Computed values

Sr3AsP (P2_1/c) / r²SCAN+rVV10 / bulk over shear modulus 1.76 / longitudinal sound speed 4.12 km/s / transverse sound speed 2.34 km/s / mean sound speed 2.61 km/s / Debye temperature 246 K / minimum lattice thermal conductivity 0.49 W/(m K)
Ca2Cu3ZnGa4 (P-4m2) / r2SCAN (remark: metallic, and in good metals electrons carry most of the heat) / bulk over shear modulus 2.49 / longitudinal sound speed 4.53 km/s / transverse sound speed 2.32 km/s / mean sound speed 2.59 km/s / Debye temperature 297 K / minimum lattice thermal conductivity 0.75 W/(m K)
CrMn2GeC (I4/mcm) / r2SCAN (remark: metallic, and in good metals electrons carry most of the heat) / bulk over shear modulus 3.88 / longitudinal sound speed 4.69 km/s / transverse sound speed 2.06 km/s / mean sound speed 2.32 km/s / Debye temperature 303 K / minimum lattice thermal conductivity 0.94 W/(m K)
Y10NiAl3 (P6_3/mmc) / r2SCAN (remark: metallic, and in good metals electrons carry most of the heat) / bulk over shear modulus 1.85 / longitudinal sound speed 4.58 km/s / transverse sound speed 2.57 km/s / mean sound speed 2.86 km/s / Debye temperature 282 K / minimum lattice thermal conductivity 0.59 W/(m K)
C14H8Cl4K2O5 (C2/c) / r²SCAN+rVV10 / bulk over shear modulus 3.27 / longitudinal sound speed 3.66 km/s / transverse sound speed 1.71 km/s / mean sound speed 1.92 km/s / Debye temperature 246 K / minimum lattice thermal conductivity 0.73 W/(m K)
C20H14F4I2N2O4 (P-1) / r²SCAN+rVV10 / bulk over shear modulus 2.47 / longitudinal sound speed 2.90 km/s / transverse sound speed 1.49 km/s / mean sound speed 1.67 km/s / Debye temperature 221 K / minimum lattice thermal conductivity 0.65 W/(m K)
Ca2ZnIn2 (C2/m) / r2SCAN (remark: metallic, and in good metals electrons carry most of the heat) / bulk over shear modulus 1.76 / longitudinal sound speed 4.01 km/s / transverse sound speed 2.28 km/s / mean sound speed 2.54 km/s / Debye temperature 253 K / minimum lattice thermal conductivity 0.53 W/(m K)
C3H4FeO5 (Pc) / r²SCAN+U+rVV10 / bulk over shear modulus 2.54 / longitudinal sound speed 3.97 km/s / transverse sound speed 2.02 km/s / mean sound speed 2.26 km/s / Debye temperature 313 K / minimum lattice thermal conductivity 0.97 W/(m K)
Mg2Ir3Ge2 (R-3m) / r2SCAN (remark: metallic, and in good metals electrons carry most of the heat) / bulk over shear modulus 2.59 / longitudinal sound speed 4.49 km/s / transverse sound speed 2.27 km/s / mean sound speed 2.54 km/s / Debye temperature 301 K / minimum lattice thermal conductivity 0.80 W/(m K)
ScMoAl2 (Immm) / r2SCAN (remark: metallic, and in good metals electrons carry most of the heat) / bulk over shear modulus 1.75 / longitudinal sound speed 6.83 km/s / transverse sound speed 3.89 km/s / mean sound speed 4.32 km/s / Debye temperature 504 K / minimum lattice thermal conductivity 1.2 W/(m K)
Ti3Sb (Cmcm) / r2SCAN (remark: metallic, and in good metals electrons carry most of the heat) / bulk over shear modulus 2.18 / longitudinal sound speed 5.54 km/s / transverse sound speed 2.95 km/s / mean sound speed 3.30 km/s / Debye temperature 377 K / minimum lattice thermal conductivity 0.94 W/(m K); vs experimental value: Ti3Sb (Pm-3n): Debye temperature 251 K (polycrystal, calorimetric, T³ term of the low-temperature heat capacity)
Hf2PtAl3 (R-3m) / r2SCAN (remark: metallic, and in good metals electrons carry most of the heat) / bulk over shear modulus 1.53 / longitudinal sound speed 5.27 km/s / transverse sound speed 3.11 km/s / mean sound speed 3.45 km/s / Debye temperature 401 K / minimum lattice thermal conductivity 0.97 W/(m K)
ordered CuSiAs0.5P1.5 (C2) / r2SCAN (remark: metallic, and in good metals electrons carry most of the heat) / bulk over shear modulus 3.96 / longitudinal sound speed 5.64 km/s / transverse sound speed 2.45 km/s / mean sound speed 2.77 km/s / Debye temperature 313 K / minimum lattice thermal conductivity 0.85 W/(m K)
AgGaSeS (I212121) / r2SCAN / bulk over shear modulus 3.62 / longitudinal sound speed 4.00 km/s / transverse sound speed 1.80 km/s / mean sound speed 2.03 km/s / Debye temperature 212 K / minimum lattice thermal conductivity 0.52 W/(m K)
Ca2IrCu3 (R-3m) / r2SCAN (remark: metallic, and in good metals electrons carry most of the heat) / bulk over shear modulus 2.40 / longitudinal sound speed 4.50 km/s / transverse sound speed 2.33 km/s / mean sound speed 2.61 km/s / Debye temperature 303 K / minimum lattice thermal conductivity 0.78 W/(m K)
SrPdPtIn5 (Imm2) / r2SCAN (remark: metallic, and in good metals electrons carry most of the heat) / bulk over shear modulus 2.23 / longitudinal sound speed 3.61 km/s / transverse sound speed 1.91 km/s / mean sound speed 2.14 km/s / Debye temperature 222 K / minimum lattice thermal conductivity 0.50 W/(m K)
Sc6BiSb2Se3 (C2/m) / r2SCAN (remark: metallic, and in good metals electrons carry most of the heat) / bulk over shear modulus 1.63 / longitudinal sound speed 4.88 km/s / transverse sound speed 2.84 km/s / mean sound speed 3.15 km/s / Debye temperature 329 K / minimum lattice thermal conductivity 0.72 W/(m K)
Mn2TaAl (Fm-3m) / r2SCAN (remark: metallic, and in good metals electrons carry most of the heat) / bulk over shear modulus 1.49 / longitudinal sound speed 4.83 km/s / transverse sound speed 2.87 km/s / mean sound speed 3.18 km/s / Debye temperature 388 K / minimum lattice thermal conductivity 0.99 W/(m K)
PtCrSbO6 (P4_2nm) / r²SCAN+U / bulk over shear modulus 2.32 / longitudinal sound speed 6.85 km/s / transverse sound speed 3.58 km/s / mean sound speed 4.01 km/s / Debye temperature 539 K / minimum lattice thermal conductivity 1.6 W/(m K)
Ni2PdGe4 (R-3m) / r2SCAN (remark: metallic, and in good metals electrons carry most of the heat) / bulk over shear modulus 2.54 / longitudinal sound speed 5.09 km/s / transverse sound speed 2.58 km/s / mean sound speed 2.89 km/s / Debye temperature 348 K / minimum lattice thermal conductivity 0.93 W/(m K)
BaCa2Ga2 (C2/m) / r2SCAN (remark: metallic, and in good metals electrons carry most of the heat) / bulk over shear modulus 1.72 / longitudinal sound speed 3.71 km/s / transverse sound speed 2.12 km/s / mean sound speed 2.36 km/s / Debye temperature 216 K / minimum lattice thermal conductivity 0.42 W/(m K)
Ti5O9 (P-1) / r²SCAN+U / bulk over shear modulus 2.12 / longitudinal sound speed 8.47 km/s / transverse sound speed 4.56 km/s / mean sound speed 5.09 km/s / Debye temperature 688 K / minimum lattice thermal conductivity 2.0 W/(m K)
SrCo2O4 (P2_1/m) / r²SCAN+U / bulk over shear modulus 1.93 / longitudinal sound speed 7.03 km/s / transverse sound speed 3.89 km/s / mean sound speed 4.33 km/s / Debye temperature 579 K / minimum lattice thermal conductivity 1.7 W/(m K)
ZrTi3N (Pm-3m) / r2SCAN (remark: metallic, and in good metals electrons carry most of the heat) / bulk over shear modulus 2.22 / longitudinal sound speed 6.73 km/s / transverse sound speed 3.57 km/s / mean sound speed 3.99 km/s / Debye temperature 480 K / minimum lattice thermal conductivity 1.3 W/(m K)